Calculated properties

Cu2ZnSiS4 (Pmn21) (+1.5% uniaxial strain along [001]) was studied in AM05, where its volume equals 18 Å³/atom. In the lab, unstrained Cu2ZnSiS4 (Pmn21) shows a volume of 18.26 Å³/atom (296 K, diffraction).
Within B1WC, VLiTe2 (P63/mmc) (+2% isotropic strain within the (0001) plane) is found to have a volume of 21 Å³/atom.
Mg2SiSe4 (Fd-3m) was studied in SevenNet-0 (machine-learned potential), where its volume equals 23 Å³/atom.
Within r²SCAN+D3(BJ), TiHf2Se6 (R-3) is found to have a volume of 24 Å³/atom.
Al3GaZn2Ta6 (C2) was studied in BEEF-vdW, where its volume equals 17 Å³/atom.
Within LDA, alpha-AgGaO2 (R-3m) (at 10 GPa) is found to have a volume of 11 Å³/atom. In experiments on AgGaO2 (Pna21) at ambient pressure, the volume is 13.59 Å³/atom (293 K, diffraction).
NiPtSi (P3m1) (+2.4% uniaxial strain parallel to [1-100]) was studied in HSEsol, where its volume equals 13 Å³/atom.
Cd4S3Te (Pm) was studied in PET-OMat-S+D3(BJ) (machine-learned potential), where its volume equals 27 Å³/atom.